DFT results

| formula | symmetry | case | theory | calculated band gap [eV] | expt. |
|---|---|---|---|---|---|
| hexagonal TiWGe | P-62m | - | HSE | 0.00 | - |
| monoclinic K3NaN4Br2 | Cm | - | GGA-PBEsol | 0.00 | - |
| Ta3SnPb2Se6 | P-62m | - | HSE | 0.00 | - |
| GaAl2N3 | Immm | -1.5% biaxial strain in the (010) plane | vdW-DF3-opt1 | 2.58 | GaAl2N3 (alloy, P63mc): band gap 4.87 eV (film, optical transmittance and reflectance) |
| K4BaSnSe2Te2 | Pm | - | mBEEF | 1.28 | - |
| tetragonal MnCo2AuN | P4/mmm | - | HSE | 0.00 | - |
| Sc2HfPt2 | P-3m1 | - | HSEsol | 0.00 | - |
| stannite Cu2ZnGeTe4 | - | - | r²SCAN+SOC | 0.00 | - |